Calculations on Co3 Fe2 Ga1 (Cmmm) with GGA-PBEsol yield a lattice constant a of 3.984 Å, a lattice constant b of 11.95 Å, a lattice constant c of 2.851 Å, a density of 8.764 g/cm³ and a mean distance to the nearest neighbour of 2.422 Å.

Calculations on Co2 Ge2 Ni1 (P4/mbm) (at 10 GPa) with r²SCAN yield a lattice constant a of 6.558 Å, a lattice constant c of 2.649 Å, a density of 9.379 g/cm³, a mean distance to the nearest neighbour of 2.329 Å, a shortest distance from Co to its first shell of neighbours of 2.293 Å and a longest distance from Co to its first shell of neighbours of 2.857 Å.

Calculations on Al2 Fe1 O1 Ti4 (P-3m1) with GGA-PBEsol yield a lattice constant a of 2.915 Å, a lattice constant c of 14.91 Å, a density of 4.802 g/cm³ and a mean distance to the nearest neighbour of 2.381 Å.

With r²SCAN, we obtain for Cu4 Pt3 (R3m) (at 3 GPa) a lattice constant a of 2.686 Å, a lattice constant c of 44.46 Å, a density of 15.05 g/cm³, a mean distance to the nearest neighbour of 2.566 Å, a shortest distance from Cu to its first shell of neighbours of 2.486 Å and a longest distance from Cu to its first shell of neighbours of 2.686 Å.

Calculations on Mo1 Ni1 V2 (P4/mmm) with r²SCAN yield a lattice constant a of 4.111 Å, a lattice constant c of 3.103 Å, a density of 8.123 g/cm³, a mean distance to the nearest neighbour of 2.575 Å, a shortest distance from V to its first shell of neighbours of 2.575 Å and a longest distance from V to its first shell of neighbours of 3.103 Å.

Calculations on CF₄ phase II (at 0.5 GPa) with HSE06+D3 (remark: doubtful: two programs disagree under rVV10) yield a lattice constant a of 8.378 Å, a lattice constant b of 4.208 Å, a lattice constant c of 8.188 Å and a change in volume of -6.152 %. As measured, CF4 (C2/c) has a = 8.435, b = 4.32, c = 8.48 Å (diffraction, on the paper's own axes).

Calculations on Cs1 F6 Ru1 Tl1 (F-43m) with r²SCAN yield a lattice constant a of 8.788 Å, a density of 5.405 g/cm³ and a mean distance to the nearest neighbour of 2.196 Å.

With HSE, we obtain for Al1 Ga1 N2 (P3m1) ([11-20] axis strained uniaxially by +1.2%) a lattice constant a of 3.131 Å, a lattice constant c of 15.32 Å, a density of 4.738 g/cm³, a mean distance to the nearest neighbour of 1.907 Å, a shortest distance from Ga to its first shell of neighbours of 1.928 Å and a longest distance from Ga to its first shell of neighbours of 1.957 Å.